First-principles data

Calculations on t-ZrO2 with PET-MAD-S 1.6 (machine-learned potential) yield a volume of 11.3 Å3/atom. As measured, ZrO2 (P42/nmc) has a volume of 11.16 Å³/atom (diffraction).